Relaxed structures from a DFT study of interstitial P in LaAlO3 (R-3c)

They can include metastable forms and reference structures, such as a clean host or a free molecule. Learned potentials proposed many of the starting structures, and made any amorphous part.

A periodic cell (Al40La40O120P, charge +1), relaxed in r2SCAN with forces of up to 0.10 eV/Å left:
201
Lattice="-2.6844 -4.6495 13.1107 8.0532 7.7492 8.7405 -13.4219 1.5498 4.3702" pbc="T T T"
O 1.444 2.421 3.245
La -5.376 -0.003 3.293
La 0.012 0.003 3.293
O -1.24 2.164 3.289
O -2.728 -0.06 3.412
Al -2.682 1.548 4.381
Al -13.35 1.591 4.417
Al -8.054 1.552 4.382
La -0.024 3.087 5.448
O -2.6 3.152 5.377
La -2.681 -1.541 5.488
O -6.812 0.702 5.541
O -9.487 0.931 5.472
O -4.127 0.937 5.463
O 1.246 0.935 5.469
La -5.37 3.099 5.468
O 2.827 3.133 5.456
O -1.437 0.729 5.565
Al -2.689 4.642 6.546
Al 2.625 4.667 6.51
Al -10.734 0.008 6.575
Al -5.373 0.004 6.562
Al -0.004 0 6.562
O -9.312 -0.701 7.599
O -3.928 -0.7 7.584
La -2.7 1.538 7.645
O -3.935 3.709 7.646
O -6.617 3.948 7.591
O -1.264 3.907 7.552
O 4.18 3.917 7.602
O -6.624 -0.926 7.657
O -1.247 -0.942 7.655
O -10.84 1.514 7.727
La -8.053 1.544 7.658
O -5.474 1.505 7.717
O -0.095 1.483 7.728
O -9.295 3.721 7.673
O 1.42 3.721 7.676
Al -8.06 -1.547 8.749
Al -2.687 -1.536 8.746
Al -5.366 3.095 8.738
Al -0.067 3.06 8.713
P 4.165 5.219 8.737
Al -10.73 3.102 8.763
O -4.125 -2.136 9.824
O -13.34 0.049 9.758
La -10.735 0.004 9.84
O -7.953 0.045 9.776
La -5.384 0.019 9.834
O -2.578 0.039 9.778
La -0.01 -0.014 9.84
O -1.465 2.45 9.815
O -6.807 2.479 9.83
La -2.677 4.647 9.83
La -8.025 4.654 9.804
O -5.245 4.674 9.763
O -0.079 4.692 9.784
O 6.65 7.134 9.829
O -1.437 -2.387 9.909
O -9.496 2.246 9.918
O -4.129 2.248 9.908
O 1.2 2.224 9.935
O -1.444 6.948 9.917
O 1.243 7.082 9.857
O 3.952 7.061 10.028
La 2.221 4.416 10.198
Al -5.376 -3.011 10.904
Al -8.055 1.539 10.931
Al -2.691 1.535 10.921
Al -5.302 6.149 10.905
Al -0.076 6.248 10.965
Al 5.377 6.262 10.987
O -3.878 -3.745 11.944
O -11.986 0.836 11.946
O -3.918 5.459 11.943
La -8.063 -1.562 12.027
La -13.395 -1.545 12.004
La -2.671 -1.533 12.03
O -9.303 0.609 12.033
O -3.933 0.631 12.028
O 1.441 0.592 12.037
O -1.247 0.835 11.958
O -6.611 0.851 11.959
La -10.758 3.087 12.029
La -5.331 3.071 12.013
O -6.588 5.242 12.015
O 4.101 5.261 12.026
La -2.687 7.759 12.03
O -10.854 -1.593 12.086
O -5.476 -1.573 12.074
O -0.101 -1.591 12.088
O -8.157 3.027 12.078
O -2.758 3.044 12.088
O 2.559 3.017 12.149
La -0.114 3.05 12.117
O -1.281 5.298 12.054
O 1.345 5.522 12.086
O -5.315 7.7 12.084
O -0.118 7.731 12.089
Al -10.743 -0.005 13.115
Al -5.368 -0.004 13.112
Al 0.006 -0.016 13.121
Al -7.981 4.502 13.116
Al -2.694 4.654 13.124
Al 2.687 4.657 13.195
O -7.993 -3.045 14.132
O -10.648 1.584 14.14
O 0.101 1.593 14.144
O -7.942 6.222 14.089
La -10.727 -3.102 14.201
La -5.387 -3.105 14.197
O -2.546 -3.045 14.164
O -12.176 -0.622 14.202
O -6.803 -0.632 14.201
O -1.431 -0.613 14.21
La -8.059 1.506 14.217
La -2.707 1.535 14.234
La 2.678 1.537 14.205
O -5.258 1.584 14.152
O -9.481 4.001 14.216
O -4.119 4.023 14.203
O 1.255 4.029 14.25
La -5.325 6.212 14.2
O -2.612 6.245 14.161
La -0.014 6.206 14.223
O 2.801 6.245 14.172
O -4.12 -0.859 14.257
O -9.495 -0.836 14.284
O -6.792 3.789 14.286
O -1.432 3.802 14.27
O 3.942 3.811 14.281
O -4.102 8.472 14.3
Al -8.057 -1.565 15.301
Al -13.407 -1.54 15.31
Al -2.685 -1.549 15.3
Al -10.73 3.034 15.318
Al -5.366 3.092 15.307
Al -0.003 3.102 15.324
O -6.612 -2.292 16.302
O -11.976 -2.247 16.326
O -9.299 2.369 16.329
O -3.931 2.41 16.337
O 1.426 2.384 16.323
O -6.631 7.002 16.281
O -14.641 -2.459 16.415
O -9.301 -2.478 16.409
La -10.73 -0.024 16.398
La -5.373 -0.018 16.384
O -2.82 -0.034 16.425
La -0.004 -0.005 16.39
O -6.615 2.152 16.391
O -1.255 2.164 16.39
La -8.065 4.64 16.406
La -2.68 4.647 16.406
La 2.682 4.661 16.397
O -3.943 6.821 16.398
O -8.142 -0.058 16.455
O -5.478 4.596 16.458
O -0.121 4.609 16.463
O 5.27 4.601 16.465
Al 2.683 1.542 17.407
Al -8.047 1.54 17.484
Al -2.69 1.543 17.478
Al -5.376 6.192 17.475
O 2.813 3.194 18.444
O -10.639 -1.508 18.524
O -2.562 3.127 18.532
O -7.942 3.151 18.493
La -13.403 -1.539 18.599
O -1.453 0.646 18.579
O -6.806 0.708 18.645
O -9.483 0.923 18.571
O -4.121 0.927 18.569
O 1.275 0.923 18.566
La -5.367 3.092 18.567
La -0.001 3.103 18.601
O -4.12 5.348 18.636
O 1.243 5.368 18.632
O -6.804 5.586 18.574
O -1.438 5.58 18.583
O -12.176 0.696 18.65
Al -10.733 -0.004 19.668
Al -8.053 4.648 19.654
Al -2.684 4.646 19.675
La 3.127 1.858 20.399
O -0.241 1.568 20.7
O -9.305 3.712 20.724
O 1.442 3.753 20.747
O -6.624 3.941 20.697
O -1.263 3.969 20.726
O -10.848 1.503 20.802
La -8.035 1.543 20.751
O -5.455 1.494 20.823
La -2.699 1.544 20.76
O -3.942 3.722 20.762
Al -5.356 3.093 21.848
Al 0 3.089 21.857
O -9.409 2.227 22.911
O -6.773 2.459 22.926
La -7.931 4.697 22.861
O -5.293 4.707 22.877

A periodic cell (Al40La40O120P, charge +3), relaxed in r2SCAN:
201
Lattice="-2.6844 -4.6495 13.1107 8.0532 7.7492 8.7405 -13.4219 1.5498 4.3702" pbc="T T T"
O -1.315 2.193 3.223
La -5.375 0.041 3.278
O -2.895 -0.027 3.293
La 0.007 0.011 3.271
O 1.36 2.435 3.341
Al -2.681 1.548 4.373
Al -8.046 1.559 4.371
O -1.364 0.642 5.4
O -6.735 0.674 5.428
La -2.65 -1.515 5.475
O -9.408 0.873 5.501
O -4.054 0.919 5.517
O 1.334 0.876 5.503
O -7.889 3.107 5.462
La -5.348 3.105 5.476
O -2.484 3.099 5.473
La 0.009 3.092 5.459
O 2.852 3.089 5.472
Al 0.015 0.012 6.539
Al -10.758 0.031 6.567
Al -5.35 0.023 6.569
Al 2.692 4.641 6.562
O -6.675 -0.892 7.59
O -1.314 -0.892 7.602
O -10.884 1.573 7.631
O -0.193 1.571 7.619
O -9.377 3.799 7.574
O -3.973 3.766 7.618
La 5.378 6.212 7.641
O -9.356 -0.65 7.69
O -3.996 -0.641 7.695
La -8.04 1.592 7.668
O -5.524 1.561 7.66
La -2.706 1.565 7.65
O 1.401 3.724 7.683
O -6.674 3.995 7.687
O 4.074 3.997 7.679
O -1.299 4.061 7.685
Al -2.733 -1.581 8.707
Al -10.733 3.105 8.714
Al -5.358 3.111 8.746
Al -0.083 3.131 8.695
Al -8.038 -1.54 8.759
O -1.353 -2.448 9.741
La -0.16 -0.227 9.682
O 1.436 1.92 9.682
O -1.331 6.844 9.735
La -10.724 -0.005 9.825
O -7.84 0.019 9.798
La -5.334 0.017 9.841
O -2.559 -0.032 9.832
O -9.409 2.226 9.769
O -4.048 2.234 9.823
O -1.398 2.425 9.816
La -8.024 4.663 9.824
O -5.192 4.667 9.829
La -2.711 4.677 9.804
La 2.704 4.723 9.774
O 4.007 6.838 9.776
O -4.049 -2.249 9.851
O -13.252 -0.005 9.866
O -6.727 2.457 9.875
O 0.183 4.569 9.923
O 1.342 7.048 9.865
O 6.693 7.112 9.902
Al -5.354 -3.101 10.927
Al -8.024 1.54 10.9
Al -2.643 1.56 10.935
Al -5.377 6.219 10.927
Al 5.361 6.205 10.922
Al 0.012 6.258 10.906
P 1.058 1.937 11.206
O 1.485 0.515 11.736
O 2.303 2.79 11.785
O -9.333 0.607 11.896
La -10.669 3.069 11.898
O 3.978 5.218 11.928
O -10.921 -1.552 12.011
La -8.021 -1.567 11.995
La -2.701 -1.557 12.018
O -5.477 -1.539 11.995
O -0.194 -1.546 12.012
O -3.971 0.707 11.991
O -6.64 0.877 12.044
O -8.197 3.081 12.012
La -5.353 3.121 12
O -6.689 5.312 11.95
O -1.461 5.547 12.002
O -5.55 7.772 12.013
La -2.69 7.782 12.016
O -0.123 7.801 11.981
O -3.996 -3.756 12.067
O -1.338 0.849 12.087
O -12.026 0.921 12.095
O -2.813 3.185 12.052
O 1.325 5.54 12.115
O -4.069 5.575 12.09
La -0.374 3.595 12.379
Al -2.682 -4.63 13.107
Al -10.672 -0.026 13.085
Al -5.309 -0.018 13.089
Al -0.084 -0.029 13.15
Al -8.009 4.661 13.092
Al -2.854 4.762 13.182
Al 2.665 4.776 13.194
O -9.381 -0.975 14.113
La -7.819 1.46 14.136
O 0.203 1.599 14.119
O 3.926 3.687 14.062
O -7.861 -3.143 14.244
La -5.351 -3.101 14.202
O -2.501 -3.082 14.195
O -4.018 -0.879 14.152
O -6.689 -0.71 14.217
O -10.279 1.459 14.156
O -5.197 1.535 14.212
La -2.709 1.529 14.237
O -6.73 3.749 14.166
O -4.123 4.019 14.243
O -9.346 4.075 14.221
O -7.849 6.223 14.195
O 2.896 6.242 14.217
La -5.389 6.254 14.216
O -4.052 8.448 14.153
O -1.349 -0.655 14.309
O -12.069 -0.641 14.264
La 2.711 1.519 14.286
O -1.502 3.832 14.346
O 1.28 4.048 14.25
O -2.586 6.24 14.253
La -0.029 6.348 14.309
Al -10.193 2.89 15.132
Al -13.407 -1.561 15.3
Al -8.018 -1.568 15.285
Al -2.678 -1.556 15.305
Al -5.346 3.115 15.306
Al 0.017 3.099 15.366
O -14.741 -2.424 16.319
O -8.177 0.016 16.34
O 5.158 4.66 16.326
O -9.352 -2.397 16.366
O -12.048 -2.198 16.448
O -6.668 -2.206 16.445
La -10.657 -0.123 16.385
La -5.342 -0.019 16.412
O -2.855 -0.006 16.402
La 0.007 -0.018 16.424
O -1.246 2.15 16.37
O -6.599 2.206 16.379
O 1.41 2.44 16.41
O -3.93 2.469 16.403
O -0.144 4.643 16.436
La -7.94 4.706 16.416
O -5.511 4.674 16.401
La -2.692 4.679 16.421
La 2.666 4.657 16.425
O -4.013 6.913 16.373
O -9.232 2.481 16.493
O -6.711 7.089 16.454
Al -7.989 1.541 17.491
Al -2.664 1.551 17.484
Al 2.694 1.552 17.488
Al -5.356 6.223 17.496
O -6.733 0.624 18.528
O -12.074 0.716 18.45
O -4.058 5.314 18.539
O 1.325 5.319 18.544
La -13.417 -1.548 18.567
O -1.391 0.627 18.566
O -9.402 0.882 18.597
O -4.066 0.923 18.599
O 1.305 0.883 18.594
O -7.836 3.087 18.611
La -5.344 3.095 18.572
O -2.485 3.105 18.577
La 0.021 3.1 18.59
O 2.844 3.093 18.577
O -6.761 5.544 18.605
O -1.366 5.566 18.631
Al -10.725 0.009 19.647
Al -5.359 0.015 19.658
Al -8.054 4.644 19.66
Al -2.669 4.659 19.667
O -10.888 1.562 20.734
O -5.554 1.572 20.744
La -2.679 1.58 20.732
O -9.362 3.764 20.703
O -3.989 3.765 20.703
O 1.381 3.777 20.724
La -5.349 6.15 20.721
La -8.043 1.554 20.756
O -0.152 1.551 20.752
O -6.675 4.029 20.828
O -1.299 3.998 20.814
Al -5.358 3.107 21.85
Al 0.02 3.106 21.852
O -9.416 2.22 22.888
La -8.05 4.644 22.944
La -2.664 4.646 22.92
O -6.718 2.444 23.001
O -5.163 4.648 22.953

A periodic cell (Al40La40O120P, charge +5), relaxed in r2SCAN:
201
Lattice="-2.6844 -4.6495 13.1107 8.0532 7.7492 8.7405 -13.4219 1.5498 4.3702" pbc="T T T"
O -2.805 0.005 3.24
La -0.283 -0.008 3.266
O -1.326 2.264 3.259
O 1.359 2.578 3.379
Al -7.922 1.636 4.328
Al -2.688 1.562 4.373
O -6.682 0.698 5.444
O -1.36 0.694 5.426
O 3.036 3.088 5.442
La -5.212 3.164 5.392
O -4.01 0.831 5.458
O -2.565 3.105 5.486
La -0.091 3.163 5.507
O 1.321 0.974 5.63
O -9.575 1.204 6.027
Al -5.218 -0.085 6.494
Al -0.007 0.007 6.571
Al 2.715 4.641 6.554
O -9.554 3.167 7.431
O -1.31 -0.914 7.571
O -6.656 -0.823 7.597
O -11.376 1.545 7.631
P -9.855 1.544 7.639
La -7.337 1.555 7.65
O -5.188 1.554 7.649
O 1.394 3.718 7.561
O -3.966 3.85 7.629
La 5.366 6.203 7.639
O -3.961 -0.745 7.673
La -2.633 1.545 7.665
O -0.165 1.514 7.712
O -6.667 3.942 7.71
O -1.289 3.966 7.686
O 4.064 3.998 7.701
O -9.559 -0.076 7.854
Al -2.639 -1.573 8.729
Al 0.024 3.097 8.746
Al -7.91 -1.567 8.834
Al -5.209 3.188 8.807
Al -10.977 3.288 8.868
O -9.583 1.886 9.253
O -1.311 -2.419 9.767
O -13.271 0.025 9.776
O -2.502 0.01 9.817
La 0.018 -0.016 9.841
O 1.344 2.22 9.8
O -3.989 2.256 9.831
O -6.679 2.409 9.849
La 2.706 4.64 9.821
La -2.607 4.664 9.848
O 0.202 4.678 9.797
O 3.992 6.848 9.78
O -1.328 6.904 9.822
O 6.674 7.033 9.847
O -3.996 -2.224 9.896
O -7.72 -0.024 9.864
La -5.205 -0.047 9.904
O -1.33 2.466 9.908
La -7.934 4.704 9.87
O -5.162 4.666 9.876
O 1.322 7.147 9.925
La -10.87 -0.148 10.014
Al -2.632 1.573 10.939
Al -5.333 6.214 10.927
Al 0.027 6.208 10.937
Al 5.343 6.161 10.894
Al -7.919 1.466 10.966
O -8.28 3.09 11.841
O -9.375 0.693 11.87
O -1.283 5.292 11.946
La -2.684 7.745 11.925
O -5.566 7.768 11.949
O -10.868 -1.571 12.034
La -8.019 -1.571 12.042
O -5.524 -1.534 11.993
La -2.682 -1.547 12.005
O -0.132 -1.536 11.992
O -3.958 0.658 11.97
O 1.407 0.652 11.993
La -5.295 3.101 12.045
La 0.029 3.097 12.005
O 2.565 3.091 12.011
O -6.674 5.31 11.963
O 4.056 5.32 11.96
La 2.745 7.745 11.977
O -3.993 -3.742 12.088
O -12.066 0.83 12.077
O -6.637 0.923 12.128
O -1.275 0.895 12.059
La -10.762 3.098 12.112
O -2.826 3.106 12.05
O 1.387 5.533 12.06
O -3.971 5.573 12.111
O -0.208 7.755 12.189
Al -10.715 -0.007 13.126
Al -5.329 0.006 13.13
Al 0.029 0.02 13.103
Al -8.066 4.623 13.073
Al 2.725 4.634 13.09
Al -2.633 4.656 13.12
Al -5.386 9.269 13.085
O -4.06 8.3 14.023
O -4.027 -0.913 14.132
O -9.351 -0.844 14.114
O -6.721 3.724 14.084
O -1.328 3.748 14.148
La -10.71 -3.09 14.17
O -7.835 -3.08 14.167
La -5.351 -3.084 14.168
O -1.353 -0.69 14.216
O -10.572 1.54 14.19
La -8.029 1.542 14.226
O 0.189 1.53 14.227
O -5.118 1.554 14.214
La -2.644 1.553 14.188
La 2.714 1.572 14.179
O 4.037 3.768 14.152
O -9.399 3.931 14.209
O 1.356 3.964 14.244
La -5.469 6.129 14.155
La 0.135 6.145 14.154
La 5.408 6.148 14.21
O -7.912 6.156 14.198
O -2.317 6.21 14.214
O 2.86 6.166 14.187
O -2.536 -3.147 14.259
O -12.031 -0.706 14.296
O -6.688 -0.652 14.266
O -4.021 4.029 14.279
Al -2.928 7.552 15.158
Al -13.395 -1.554 15.277
Al -8.014 -1.544 15.272
Al -2.693 -1.524 15.308
Al -10.715 3.091 15.301
Al -5.352 3.091 15.294
Al 0.025 3.127 15.286
O -9.345 -2.453 16.257
O -14.748 -2.406 16.329
O -2.849 0.062 16.335
O -6.677 2.181 16.29
O -0.183 4.802 16.337
O -4.017 6.714 16.274
O -6.678 -2.221 16.434
La -10.707 0.02 16.36
O -8.203 -0.019 16.412
La -5.336 0.026 16.363
La -0.014 0.105 16.37
O -1.289 2.273 16.362
O -9.351 2.414 16.42
O 1.375 2.453 16.448
La -2.68 4.549 16.401
La -8.057 4.633 16.38
O -5.59 4.608 16.394
La 2.749 4.606 16.39
O 5.234 4.593 16.412
O -6.707 7.048 16.417
O -12.067 -2.255 16.532
O -3.99 2.461 16.47
Al -2.666 1.549 17.487
Al 2.702 1.531 17.48
Al -8.016 1.571 17.468
Al -5.381 6.161 17.455
La -13.553 -1.413 18.387
O -10.405 -1.522 18.54
O -1.33 0.626 18.495
O -6.687 0.706 18.523
O -7.839 3.123 18.532
O 1.387 5.25 18.501
O -4.03 5.311 18.527
O -12.084 0.596 18.559
O -9.357 0.949 18.644
O -4.007 0.86 18.625
O 1.34 0.913 18.634
La -5.349 3.095 18.573
O -2.483 3.09 18.589
La 0.03 3.075 18.598
O 2.922 3.08 18.564
O -6.702 5.544 18.648
O -1.342 5.589 18.568
Al -10.609 0.021 19.568
Al -5.34 0.03 19.686
Al -8.027 4.626 19.652
Al -2.661 4.62 19.67
Al 2.722 4.623 19.664
O -9.384 3.701 20.659
O 1.393 3.746 20.696
O -3.973 3.771 20.719
O -10.976 1.405 20.793
O -0.184 1.546 20.764
La -7.979 1.585 20.756
O -5.459 1.564 20.769
La -2.668 1.553 20.771
O -6.678 3.946 20.806
O -1.28 4 20.787
La -5.393 6.168 20.777
Al -5.331 3.102 21.845
Al 0.017 3.101 21.848
O -9.386 2.182 22.848
La -8.031 4.644 22.945
O -5.188 4.655 22.945
O -6.692 2.43 22.996

A periodic cell (Al40La40O120P, atomic moments summing to 0.7 μB), relaxed in r2SCAN:
201
Lattice="-2.6844 -4.6495 13.1107 8.0532 7.7492 8.7405 -13.4219 1.5498 4.3702" pbc="T T T"
O -1.345 2.222 3.213
La -5.35 -0.004 3.274
O -2.831 -0.003 3.301
La -0.003 -0.016 3.285
O 1.325 2.415 3.343
Al -2.672 1.542 4.383
Al -8.021 1.558 4.383
O -6.683 0.665 5.382
O -1.33 0.662 5.39
O 1.338 0.826 5.515
O -4.009 0.874 5.548
O 2.803 3.039 5.486
O -7.843 3.067 5.515
La -5.355 3.081 5.458
O -2.501 3.086 5.477
La 0.008 3.084 5.473
O -9.356 0.857 5.554
Al 2.697 4.646 6.528
Al -10.722 -0.007 6.587
Al -5.355 0.016 6.558
Al 0.001 -0.017 6.554
Al -2.667 4.64 6.559
O -1.35 -0.859 7.576
O -6.712 -0.844 7.579
La -8.041 1.522 7.625
O -10.918 1.563 7.629
O -5.552 1.591 7.625
O -0.143 1.556 7.617
O -9.401 3.784 7.599
O -4.018 3.779 7.58
O 1.391 3.777 7.611
O 4.108 3.993 7.644
O -4.03 -0.65 7.742
La -2.672 1.551 7.651
O -1.308 3.969 7.713
O -9.401 -0.612 7.791
O -6.728 4.065 7.758
La 5.334 6.28 7.863
Al -8.059 -1.543 8.741
Al -2.675 -1.528 8.734
Al -10.775 3.068 8.725
Al 0.028 3.083 8.735
Al -5.344 3.122 8.76
O -1.091 6.929 9.632
O -1.306 -2.427 9.719
O -4.01 2.174 9.741
O 1.353 2.185 9.74
La -10.742 -0.02 9.845
La -5.355 0.005 9.839
La 0.005 -0.019 9.832
O -9.399 2.169 9.755
La -2.593 4.642 9.829
La 2.702 4.642 9.824
O 4.041 6.918 9.823
O -4.002 -2.231 9.912
O -13.257 -0.029 9.858
O -7.85 -0.034 9.869
O -2.493 -0.024 9.854
O -6.699 2.385 9.9
O -1.31 2.379 9.884
La -8.177 4.358 9.854
O -5.095 4.609 9.922
O 0.203 4.608 9.862
O 1.447 7.036 9.938
O 6.725 7.049 9.926
O -3.493 6.84 10.186
Al -8.04 1.482 10.947
Al -2.668 1.538 10.921
Al 0.06 6.204 10.913
Al 5.379 6.198 10.976
Al -5.072 6.135 11.07
O -0.205 -1.524 11.942
O -9.389 0.651 11.949
O 1.363 0.679 11.94
O 4.029 5.34 11.944
O -1.309 5.36 11.944
O -10.905 -1.555 12.011
La -8.05 -1.567 12.026
O -5.534 -1.555 12
La -2.682 -1.543 12.036
O -4.01 0.663 11.959
La -10.763 3.073 12.035
O -8.218 3.065 12.009
La -5.336 3.093 12.042
O -2.829 3.097 11.994
La 0.01 3.091 11.994
O 2.525 3.115 11.959
O -0.121 7.775 12.005
O -4.033 -3.809 12.088
O -12.078 0.869 12.101
O -6.698 0.864 12.107
O -1.332 0.883 12.092
O -6.537 5.23 12.075
O 1.369 5.543 12.094
O -5.454 7.712 12.077
La -2.602 7.767 12.097
O -3.961 5.478 12.276
Al -10.725 -0.017 13.113
Al -5.363 -0.014 13.113
Al -0.001 -0.024 13.085
Al -8.014 4.644 13.094
Al -2.634 4.627 13.144
Al 2.701 4.658 13.09
Al -5.341 9.274 13.12
O -9.375 -0.886 14.119
O -4.032 -0.908 14.124
La 2.678 1.562 14.077
O -1.323 3.729 14.078
O 4.067 3.789 14.071
O -7.88 -3.095 14.211
La -5.36 -3.081 14.226
O -2.529 -3.13 14.215
O -1.365 -0.713 14.237
O -10.543 1.535 14.197
La -8.032 1.54 14.205
O -5.183 1.521 14.223
La -2.685 1.537 14.192
O 0.173 1.508 14.209
O -6.732 3.727 14.181
O -9.402 3.982 14.218
O 1.341 3.976 14.215
O -7.89 6.196 14.223
La -5.349 6.176 14.225
La 0.036 6.201 14.195
O 2.874 6.196 14.223
La 5.386 6.184 14.216
O -3.991 8.416 14.151
O -12.051 -0.692 14.28
O -6.695 -0.697 14.272
O -3.988 3.916 14.321
O -2.443 6.165 14.286
Al -0.041 3.127 15.245
Al -8.044 -1.551 15.294
Al -2.699 -1.571 15.29
Al -13.397 -1.546 15.297
Al -10.721 3.094 15.256
Al -5.361 3.076 15.318
O 3.919 2.261 16.184
O -14.758 -2.388 16.33
O -9.385 -2.4 16.33
O -6.691 2.197 16.332
O -1.374 2.239 16.31
O -0.236 4.726 16.314
O -4.031 6.884 16.336
La -10.727 -0.019 16.372
O -8.207 0.004 16.362
La -5.366 -0.003 16.397
O -2.86 -0.002 16.361
La -0.089 -0.022 16.362
O -9.364 2.446 16.418
O 1.232 2.624 16.405
La -8.039 4.647 16.372
O -5.54 4.644 16.398
La -2.697 4.642 16.402
La 2.68 4.694 16.36
O 5.184 4.658 16.379
O -12.072 -2.206 16.497
O -6.702 -2.231 16.467
O -4.044 2.414 16.497
O -6.719 7.055 16.498
Al 2.449 1.648 17.135
Al -8.044 1.54 17.448
Al -2.703 1.54 17.483
Al -5.362 6.184 17.498
O -12.119 0.526 18.377
O 1.146 0.911 18.444
O -6.725 0.648 18.508
O -1.416 0.625 18.523
O 2.828 3.126 18.501
O -3.999 5.322 18.483
O 1.347 5.309 18.469
La -13.43 -1.569 18.569
O -9.416 0.859 18.577
O -4.051 0.861 18.631
O -7.866 3.078 18.57
La -5.353 3.095 18.584
O -2.513 3.081 18.596
La -0.005 3.112 18.576
O -6.678 5.481 18.69
O -1.325 5.501 18.66
Al -10.779 0.018 19.626
Al -8.069 4.632 19.669
Al -2.686 4.642 19.67
Al 2.677 4.644 19.654
O -11.146 1.686 20.423
La -8.027 1.506 20.611
La -2.65 1.543 20.734
O -4.073 3.815 20.652
O 1.329 3.801 20.699
O -5.519 1.547 20.758
O -0.116 1.552 20.752
La -5.357 6.162 20.766
O -6.763 3.927 20.925
O -1.364 3.952 20.859
Al -5.303 3.069 21.897
Al 0.002 3.107 21.869
O -8.337 2.485 22.742
La -2.66 4.629 22.949
P -9.87 2.163 23.011
O -5.165 4.644 22.968
La -8.03 4.808 22.971
